Calculations on LaBiMn4O12 (P-31m, #162) (temperature: 300) with r²SCAN+U yield a share of the heat-carrying phonons' scattering that is by four-phonon collisions at 300 K by the Boltzmann equation in r2SCAN+U of 4.2 % and a free path beyond which half of the heat is carried at 300 K by the Boltzmann equation in r2SCAN+U of 40.9 nm.
Calculations on Li5Ag (C2/m, #12) with r²SCAN with the coupling to phonons yield a Sommerfeld coefficient γ in r2SCAN, with any correction for spin-orbit coupling of 8.20 mJ/(mol K²).
Calculations on Ni4TiGeO8 (F-43m) with Slack's formula on r²SCAN+U's elastic constants yield a lattice thermal conductivity at 300 K by Slack's formula of 7.0 W/(m K).
Experimentally, Bi2S3 (bismuthinite, Pnma) has a formation enthalpy of -34.2 kcal/mol. Calculations on Bi2S3 (P21/c) with r²SCAN+rVV10 yield an energy of formation of -0.35 eV per atom.
Calculations on LaIrSn (P-62m, #189) with DFT-r2SCAN yield a net moment of 0.00 μB per atom.
Calculations on NbMoS4 (R3m) with rev-vdW-DF2 yield an energy of formation of -1.03 eV per atom.
With DFT-HSE06, we obtain for NaTlNiF6 (P-31c, #163) an energy of formation of -2.30 eV per atom.
Calculations on Sn4As3 (R-3m, #166) with DFT-r2SCAN yield a density of 6.53 g/cm³, an energy above competing phases of 10 meV/atom, a cohesive energy of 3.12 eV/atom and a states at Fermi level of 0.28 per eV per atom.
Calculations on Fe5B6 (Cmmm, #65) with r²SCAN+DMFT at 600 K with a fixed double counting yield a resistivity's change with a tenth of the assumed scattering rate of 26 %, a paramagnet's power factor at 600 K by DMFT of 0.0 μW/(cm K²) and a paramagnet's electronic thermal conductivity at 600 K by DMFT of 14.5 W/(m K).
Calculations on barium gallate (P63, #173) with DFT-r2SCAN yield a density of 5.15 g/cm³, an energy above competing phases of 6 meV/atom and a cohesive energy of 5.17 eV/atom.
Calculations on SrAl(BO3)F2 (P-62c, #190) (temperature: 300, mass of: Sr, mass: 137.3) with Boltzmann equation in r²SCAN, with Sr's mass set to 137.3 yield a mean lattice thermal conductivity at 300 K by the Boltzmann equation in r2SCAN, with one element's mass changed of 1.75 W/(m K), a lattice thermal conductivity in its best direction at 300 K by the Boltzmann equation in r2SCAN, with one element's mass changed of 1.90 W/(m K), a lattice thermal conductivity in its worst direction at 300 K by the Boltzmann equation in r2SCAN, with one element's mass changed of 1.43 W/(m K), a ratio of the best direction's lattice thermal conductivity to the worst's at 300 K by the Boltzmann equation in r2SCAN, with one element's mass changed of 1.33, a mean lattice thermal conductivity with one isotope of each element at 300 K by the Boltzmann equation in r2SCAN, with one element's mass changed of 1.79 W/(m K) and a mean width of the phonons, as a share of their frequency, at 300 K by the Boltzmann equation in r2SCAN, with one element's mass changed of 4.73 %.
As measured, Ba2PbO4 (I4/mmm) has a band gap of 1.7 eV (tetragonal, powder). Calculations on K2NiF4-type barium orthoplumbate with DFT-HSE06 yield a computed band gap of 2.54 eV.
Calculations on the (10-1) surface of Ca2TaMoO6 (P21/m) with r²SCAN+U yield a surface energy of 1.36 J/m².
With DFT-r2SCAN, we obtain for CaPdBN (P4/nmm, #129) a density of 5.27 g/cm³, an energy above competing phases of 21 meV/atom and a states at Fermi level of 0.09 per eV per atom.
With DFT-r2SCAN, we obtain for the GdGa (010) surface (Cmcm, #63) a surface energy of 0.83 J/m².
With DFT-r2SCAN, we obtain for the HfZrFe4 (210) surface (F-43m, #216) a surface energy of 2.62 J/m².
With Boltzmann equation in r²SCAN, we obtain for Ho2C2Te (C2/m) (temperature: 300, grain: 20) a mean width of the phonons, as a share of their frequency, at 300 K by the Boltzmann equation in r2SCAN of 1.58 % and a share of the lattice thermal conductivity that is tunnelling between modes at 300 K by the Boltzmann equation in r2SCAN of 1.00 %.
Calculations on KPd3Tl2 (P6/mmm, #191) with DFT-r2SCAN yield a computed band gap of 0.00 eV.
With r²SCAN with independent particles and HSE06's gap, we obtain for Na2ZrSe3 (C2/m, #12) (gap: HSE06, wavelength: 589, thickness: 500) a spread of the onset of absorption between polarisations of 0.03 eV, an absorption coefficient at 589 nm of 0.00 per μm, a limiting solar efficiency of a film 500 nm thick of 9.7 % and an electronic permittivity by independent particles of 6.68.
With G₀W₀@PBEsol, we obtain for Pt3Ag2 (R-3m, #166) (start: PBEsol) a lifetime of electrons at 2 eV by G0W0 from PBEsol of 6.6 fs, an inelastic mean free path of electrons at 2 eV by G0W0 from PBEsol of 8.3 nm, a lifetime of holes at 2 eV by G0W0 from PBEsol of 3.1 fs, an inelastic mean free path of holes at 2 eV by G0W0 from PBEsol of 1.1 nm and an inelastic mean free path of electrons at 5 eV by G0W0 from PBEsol of 2.87 nm.
Calculations on Ti4GaSn (P-6m2) with DFT-r2SCAN yield a root-mean-square Fermi velocity of 2.32 10⁵ m/s, a plasma frequency along a of 1.84 eV, a plasma frequency along b of 1.84 eV and a plasma frequency along c of 2.80 eV.
Calculations on Ba4ZrNb9O18 (I4/mmm, #139) with DFT-r2SCAN yield a volume of 13.5 Å³ per atom.
With r²SCANh, we obtain for titanite-type CaGe2O5 (C2/c, #15) (remark: without LO-TO splitting) a top optical phonon of 896 cm⁻¹.
Calculations on Y2AuAl (Amm2, #38) with DFT-r2SCAN yield a bulk modulus of 76 GPa.
Calculations on half-Heusler NbRuSb (gap: G0W0, wavelength: 589, thickness: 50) with r²SCAN with independent particles and G0W0's gap, where absorption reaches 1 per μm (remark: by direct transitions alone, 1.19 eV above the indirect gap) yield a photon energy at which absorption reaches 1 per μm of 1.77 eV.
In the lab, P2O5 (amorphous) shows a shear modulus of 12.1 GPa and a Young's modulus of 31.3 GPa (293 K). Calculations on phosphorus(V) oxide (Fdd2, #43) with DFT-r2SCAN yield a shear modulus of 25 GPa and a Young's modulus of 64 GPa.
With BSE on r²SCAN, we obtain for SiS2 (P21/c) a linear dichroism of the S K edge of 0.39 Mb and a depth of the S K edge's first peak under the conduction band by the Bethe-Salpeter equation of 1.5 eV.
With r²SCAN+rVV10, we obtain for the PdIn4 (112) surface (P4/nbm, #125) a work function of 4.04 eV.
With DFT-r2SCAN, we obtain for the (114) surface of Sr2CaWO6 (I4/m) a surface energy of 1.17 J/m².
With DFT-HSE06, we obtain for CdAlBiTe (Pca21) a computed least direct gap of 0.92 eV.
Calculations on Y4O4S3 (Amm2, #38) with DFT-HSE06 yield a net moment of 0.00 μB per atom.
Calculations on Ba2CaP2 (Cmc21, #36) with DFT-HSE06 yield a volume of 33.8 Å³ per atom.